First-principles data

[r2SCAN] monoclinic Al2GaInSb4 (#8): unit cell dimension a = 14.69 Å, b-axis lattice constant = 4.428 Å, length of lattice vector c = 7.671 Å, calculated density = 4.903 g/cc, mean NN distance = 2.684 Å, lattice parameter β (conventional cell) = 99.97 degrees
[SevenNet-l3i5 (machine-learned potential)] Ba3Zr2O7 (I4/mmm): cell volume per atom = 17 Å³ per atom
[PBEsol] tetragonal ZrHfSr2O6 (#87): unit cell dimension a = 5.726 Å, length of lattice vector c = 8.291 Å, calculated density = 6.609 g/cc, mean NN distance = 2.173 Å, distance from zirconium to the closest atom in its first coordination shell = 2.083 Å, maximum first-shell Zr–neighbour separation r_max = 2.087 Å
[PET-OMAD-S (machine-learned potential)] tetragonal PbTaGe2 (#115): lowest zone-center optical phonon frequency (negative if imaginary) = 14.16 cm-1
[HSE06@PBE] Ba4Zr3SnO12 (Im-3m): calculated E_g (direct) = 5.764 eV
[PBE] CuPt-ordered GaInP2 (remark: without LO-TO splitting): maximum zone-center phonon frequency (no LO-TO splitting) = 338 cm-1 [experiment: GaInP2 (alloy, F-43m): highest zone-centre phonon = 372 cm⁻¹ (infrared transmission)]
[PBE+D3(BJ)] trigonal MoW2NbS8 (#156), -1% equibiaxial strain in (0001): cell volume per atom = 17 Å³ per atom
[SevenNet-0 (machine-learned potential)] D022 niobium trialuminide (#139), uniaxial strain ∥ [001]: +3.6%, transverse dimensions constant: lowest zone-center optical phonon frequency (negative if imaginary) = 111.5 cm-1
[HSE06] tetragonal barium hydride iodide (#129), +2.25% shear deformation between [100] and [001]: calculated bandgap = 3.8 eV
[PBE] chalcopyrite silver gallium sulfide (#122) (remark: without LO-TO splitting): maximum zone-center phonon frequency (no LO-TO splitting) = 344 cm-1 [experiment: highest zone-centre phonon = 368.3 cm⁻¹ (E(TO) mode)]
[LDA] tetragonal Ga2SbAs (#115), +1.12% shear deformation between [100] and [001]: ΔE vs. the undeformed cell = 0.449 meV/atom, shear stress = 0.515 GPa
[PW91] rhombohedral alumina (#160): effective mass of electrons = 0.36 mₑ